First-principles data

At the PBE+U level, Fe₆GdMo₂Os₄ (space group Immm, #71) shows a lattice constant a of 5.081 Å, a b of 8.727 Å and a unit-cell edge length c of 8.736 Å.

At the PBEsol level, Ag₃EuLi₂ (space group Cmmm, #65) shows a maximum spin magnetic moment on a single atom of 6.590 μB.

According to PBE, antiperovskite Ca₃NSb has a mass density of 3.672 g/cm3, an average nearest-neighbor distance of 2.639 Å, a lattice constant a of 4.874 Å and a mean Ca-site bond distance (CN = 2) of 2.437 Å. In the lab, it shows a = 4.854 Å (cubic antiperovskite).

According to MACE-MPA-0 (machine-learned potential), ordered Ge₀.₂₅Si₀.₇₅ (space group Pmn2₁, #31) (ε_biax = +1.5% in the (001) plane, all other strains zero) has a min. optical phonon freq. at Γ (imag. as negative) of 104.5 1/cm.

According to GW (G0W0 from PBE), InGa3S4 (space group P3m1) has a calculated band gap E_g of 2.2 eV.

According to PET-OMat-S (machine-learned potential), CNTi₂ (space group P4/mmm, #123) (+2% [100] uniaxial strain) has a volume of 10 A^3/atom.

At the PBE+D3(BJ) level, AlB₂GaN₄ (space group P3m1, #156) (P = 4 GPa) shows a volumetric change of -6.735 %.

At the SevenNet-l3i5 (machine-learned potential) level, Ba₃O₉SnTi₂ (space group P4/mmm, #123) (ε_biax = +2.4% in the (100) plane, all other strains zero) shows a strain energy of 16.64 meV per atom and a half-trace of the in-plane stress tensor (compression negative) of 7.658 GPa.

According to LDA, O₂PbSn (space group P4mm, #99) (+0.5% [110] uniaxial strain) has a calculated direct gap E_g,dir of 1.574 eV.

At the PBEsol+U level, NiO₄W (space group P2/c, #13) (+1.5% [001] uniaxial strain) (remark: doubtful) shows a hole effective mass (harmonic mean over directions) of 1.268 m₀.

According to MACE-MPA-0 (machine-learned potential), Sn4PbGe5 (space group R3m) has an elastic stiffness c44 of 11.35 GPa, a polycrystalline Poisson's ratio ν (Hill average) of 0.343, a longitudinal wave speed c_L in a polycrystal of 3.263 km/s, a polycrystalline transverse sound velocity of 1.594 km/s and a Θ_D (elastic) of 171.8 K.

According to GFN1-xTB (tight binding), ordered Ga₀.₈Al₀.₂P (space group Cm, #8) (biaxial ε_∥ = +2%, (001) plane) has a strain energy of 6.666 meV per atom and a half-trace of the in-plane stress tensor (compression negative) of 2.345 GPa.

At the WC level, MnSO4 (space group Cmcm) (spins ferromagnetic) (remark: doubtful: it includes the strain energy of another functional's geometry) shows a ΔE_f of -1.4 eV per atom. Experimentally, MnSO4 (Cmcm) has a formation enthalpy of -254.5 kcal/mol (298 K).

According to GLLB-SC, ordered Zr₀.₇₅Ti₀.₂₅O₂ (space group C222, #21) (biaxial ε_∥ = -0.75%, (100) plane) has a calculated band gap E_g of 5.5 eV.

According to PBEsol, cubic K2SnBr6 (space group Fm-3m) (-0.8% biaxial strain in the (001) plane) has a volume of 32 A^3/atom.

At the r²SCAN level, BaCdF₄ (space group R3̄m, #166) shows a calculated band gap E_g of 4.5 eV.

At the PBE level, a sheet of Sb₂Te₃ shows a VBM depth below vacuum of 4.8 eV.

At the LDA level, Ga2AlSb3 (space group P3m1) shows an electron band mass of 0.03 m₀.

At the PET-OMat-S (machine-learned potential) level, cubic HfO₃Pb (p = 4 GPa, initial space group Pmmm) shows a volume of 14 A^3/atom. When HfO3Pb (Pbam) at ambient pressure is measured, the volume is 14.10 Å³/atom (100 K, diffraction).

According to rSCAN, ordered Al₀.₅In₁.₅O₃ (space group R3, #146) has a calculated band gap E_g of 2.4 eV.

At the HSE06@PBE level, a sheet of GeSb2Se2Te2 (+0.75% uniaxial strain along a shortest lattice vector) (remark: doubtful) shows a VBM depth below vacuum of 6.2 eV.

At the WC level, L10 FePd shows a magnetization M of 1.6 Bohr magnetons per atom. As measured, FePd (alloy, Fm-3m) has a saturation moment per atom of 1.685 μB (magnetic induction).

According to PBEsol, BaMoO₈SrW (space group I4̄, #82) (keeping the BaCaMoWO₈ lattice) has an average nearest-neighbor distance of 1.907 Å and a mean Sr-site bond distance (CN = 8) of 2.567 Å.

According to HSE06@PBE, phenacite-type Ge₃N₄ (starting from the P63 structure) has a calculated band gap E_g of 3.6 eV.